formula	space group	system	theory	remark	result	experiment
NaNiAsO4	R-3	Sn substituting for As, 1 in 6	DFT (PBEsol)	doubtful	calculated largest E$_g$ near the Fermi energy 0.503 eV	-
magnesium orthosilicate	Cmc2$_1$, orthorhombic	Sn$_{Si}$ defect, 1-in-6 replacement	DFT (r2SCAN)	-	calculated largest E$_g$ near the Fermi energy 4.932 eV; calculated E$_{LUMO}$ − E$_{HOMO}$ 4.932 eV	undoped Mg2SiO4 (forsterite, Pnma): optical gap = 7.5 eV (single crystal, onset of absorption, possibly excitonic, band gap may be higher, optical transmission)
InSiTe$_3$	-	neutral In$_{Si}$ defect in a sheet, 30-atom supercell	hybrid DFT (HSE06)	-	calculated largest E$_g$ near the Fermi energy 1.456 eV; calculated E$_{LUMO}$ − E$_{HOMO}$ 0.000 eV	-
K$_2$SCl$_6$	Fm-3m, cubic	Se$_{Cl}$ defect, 1-in-24 replacement	DFT (r2SCAN)	-	calculated largest E$_g$ near the Fermi energy 1.611 eV; calculated E$_{LUMO}$ − E$_{HOMO}$ 0.000 eV	-
In2GaAlAs4	Pm	-	hybrid DFT (HSE06)	-	calculated largest E$_g$ near the Fermi energy 0.854 eV; calculated E$_{LUMO}$ − E$_{HOMO}$ 0.854 eV	-
YPSe	Cm, monoclinic	S$_{P}$ defect (site 1 of 2), 1-in-10 replacement	hybrid DFT (HSE06)	-	calculated largest E$_g$ near the Fermi energy 0.285 eV; calculated E$_{LUMO}$ − E$_{HOMO}$ 0.000 eV	-
zinc telluride	-	Pt$_{Zn}$ defect, 1-in-16 replacement	hybrid DFT (HSE06)	-	calculated largest E$_g$ near the Fermi energy 1.434 eV; calculated E$_{LUMO}$ − E$_{HOMO}$ 0.000 eV	undoped ZnTe (zincblende, F-43m): band gap = 2.3 eV
YSc4In2N7	C2/m	Lu substituting for Sc (site 1 of 2), 12.5% Lu	DD-r²SCANH	-	calculated largest E$_g$ near the Fermi energy 2.024 eV; calculated E$_{LUMO}$ − E$_{HOMO}$ 2.024 eV	-
AgInTe2	I-42d	Pb substituting for In, 1 in 8	hybrid DFT (HSE06)	-	calculated largest E$_g$ near the Fermi energy 0.225 eV; calculated E$_{LUMO}$ − E$_{HOMO}$ 0.000 eV	undoped AgInTe2 (I-42d): band gap = 1.03 eV
ordered PbS$_{0.9}$Se$_{0.1}$	C2/m, monoclinic	neutral V$_{S}$ defect (site 1 of 5), 40-atom supercell	BEEF-vdW	-	calculated largest E$_g$ near the Fermi energy 0.202 eV; calculated E$_{LUMO}$ − E$_{HOMO}$ 0.202 eV	-
barium nickelate	P6$_3$mc, hexagonal	Ge$_{Ni}$ defect, 1-in-6 replacement	hybrid DFT (HSE06)	-	calculated largest E$_g$ near the Fermi energy 3.260 eV; calculated E$_{LUMO}$ − E$_{HOMO}$ 3.260 eV	-
Sc4GaN5	I4/mmm	Ti substituting for Sc (site 2 of 2), 1 in 20	hybrid DFT (HSE06)	-	calculated largest E$_g$ near the Fermi energy 0.887 eV; calculated E$_{LUMO}$ − E$_{HOMO}$ 0.000 eV	-
zinc cyanamide	C2, monoclinic	Ca$_{Zn}$ defect, 1-in-8 replacement	DD-PBE0	-	calculated largest E$_g$ near the Fermi energy 5.662 eV; calculated E$_{LUMO}$ − E$_{HOMO}$ 5.662 eV	undoped ZnCN2 (I-42d): band gap = 4.32 eV (indirect gap)
KNbO3	Amm2	C substituting for O (6-fold site), 1 in 18	BLYP	-	calculated largest E$_g$ near the Fermi energy 0.891 eV; calculated E$_{LUMO}$ − E$_{HOMO}$ 0.891 eV	-
Ba$_4$PdP$_2$	I-42d, tetragonal	Cu$_{Pd}$ defect, 1-in-4 replacement	DFT (r2SCAN)	-	calculated largest E$_g$ near the Fermi energy 0.742 eV; calculated E$_{LUMO}$ − E$_{HOMO}$ 0.000 eV	-
K$_2$NaInAs$_2$	C2/c, monoclinic	-	DFT (PBEsol)	-	calculated largest E$_g$ near the Fermi energy 0.670 eV; calculated E$_{LUMO}$ − E$_{HOMO}$ 0.670 eV	-
orthorhombic cadmium diphosphide	-	Pb$_{P}$ defect (site 2 of 2), 1-in-16 replacement	DFT (LDA)	-	calculated largest E$_g$ near the Fermi energy 0.525 eV; calculated E$_{LUMO}$ − E$_{HOMO}$ 0.000 eV	undoped CdP2 (P43212): band gap = 2.06 eV (single crystal, 300 K)
SnSb$_4$Se$_7$	P-3m1, trigonal	Br$_{Se}$ defect (site 4 of 4), 1-in-28 replacement	hybrid DFT (HSE06)	-	calculated largest E$_g$ near the Fermi energy 0.210 eV; calculated E$_{LUMO}$ − E$_{HOMO}$ 0.000 eV	-
Tl$_3$TeO$_3$F$_3$	R3, rhombohedral	In$_{Tl}$ defect (next to 3 F and 3 O), 1-in-9 replacement	DD-r²SCANH	-	calculated largest E$_g$ near the Fermi energy 2.939 eV; calculated E$_{LUMO}$ − E$_{HOMO}$ 2.939 eV	-
AgTeO$_3$	P2$_1$/m, monoclinic	Zn$_{Ag}$ defect (3-fold site), doped with 12.5% zinc	DFT (r2SCAN)	-	calculated largest E$_g$ near the Fermi energy 1.583 eV; calculated E$_{LUMO}$ − E$_{HOMO}$ 0.000 eV	-
Na$_3$InCl$_6$	R3, rhombohedral	Hg$_{Na}$ defect (site 3 of 3), 1-in-9 replacement	DD-RSH-CAM	-	calculated largest E$_g$ near the Fermi energy 2.658 eV; calculated E$_{LUMO}$ − E$_{HOMO}$ 2.606 eV; net spin magnetization integrated over the cell 1 Bohr magnetons; highest spin moment of any atom 0.509 Bohr magnetons	-
ordered Mg$_{0.25}$Zn$_{0.75}$S	Pmm2, orthorhombic	In$_{Mg}$ defect, 1-in-4 replacement	DFT (PBEsol)	-	calculated largest E$_g$ near the Fermi energy 1.766 eV; calculated E$_{LUMO}$ − E$_{HOMO}$ 0.000 eV	Mg0.25Zn0.75S (alloy, P63mc): band gap = 3.95 eV (film, 300 K, optical transmission)
InAl$_5$N$_5$P	Cm, monoclinic	neutral Li$_{i}$ defect, 36-atom supercell	hybrid DFT (HSE06)	-	calculated largest E$_g$ near the Fermi energy 0.779 eV; calculated E$_{LUMO}$ − E$_{HOMO}$ 0.000 eV	-
WMo3S7Te	Pm	-	GFN1-xTB (tight binding)	doubtful: it relaxed to a cell whose proportions differ from the given one's by over 8%	calculated largest E$_g$ near the Fermi energy 0.850 eV; calculated E$_{LUMO}$ − E$_{HOMO}$ 0.850 eV	-
MgCd2Zn4S7	Cm	-	r²SCAN+D3(BJ)	-	calculated largest E$_g$ near the Fermi energy 2.395 eV; calculated E$_{LUMO}$ − E$_{HOMO}$ 2.395 eV	-
SrAuO$_2$	C2/m, monoclinic	neutral V$_{O}$ defect (5-fold site), 24-atom supercell	hybrid DFT (HSE06)	-	calculated largest E$_g$ near the Fermi energy 2.472 eV; calculated E$_{LUMO}$ − E$_{HOMO}$ 2.472 eV	-
GaAl$_3$PAs$_3$	P3m1, trigonal	Sb$_{P}$ defect, 1-in-4 replacement	hybrid DFT (HSE06)	-	calculated largest E$_g$ near the Fermi energy 1.833 eV; calculated E$_{LUMO}$ − E$_{HOMO}$ 1.833 eV	-
InGa$_4$As$_2$Sb$_3$	F222, orthorhombic	Zn$_{Ga}$ defect (site 2 of 2), 1-in-12 replacement	hybrid DFT (HSE06)	-	calculated largest E$_g$ near the Fermi energy 0.385 eV; calculated E$_{LUMO}$ − E$_{HOMO}$ 0.000 eV	-
Al$_3$B$_2$P$_3$As$_2$	R3m, rhombohedral	neutral Al$_{B}$ defect (next to 1 P), 70-atom supercell	HSE12s	doubtful: the step to a band edge, which was taken from another method's bands, may not hold here	calculated largest E$_g$ near the Fermi energy 1.386 eV; calculated E$_{LUMO}$ − E$_{HOMO}$ 1.386 eV	-
Al$_8$PAs$_5$Sb$_2$	Cm, monoclinic	-	DFT (LDA)	-	calculated largest E$_g$ near the Fermi energy 0.442 eV; calculated E$_{LUMO}$ − E$_{HOMO}$ 0.442 eV	-
YSc$_6$GaN$_8$	Pmm2, orthorhombic	-	hybrid DFT (HSE06)	-	calculated largest E$_g$ near the Fermi energy 1.161 eV; calculated E$_{LUMO}$ − E$_{HOMO}$ 1.161 eV	-
chalcopyrite CuAlS2	I-42d	Au substituting for Al, 1 in 8	hybrid DFT (HSE06)	-	calculated largest E$_g$ near the Fermi energy 2.504 eV; calculated E$_{LUMO}$ − E$_{HOMO}$ 0.000 eV	undoped CuAlS2 (chalcopyrite, I-42d): band gap = 3.35 eV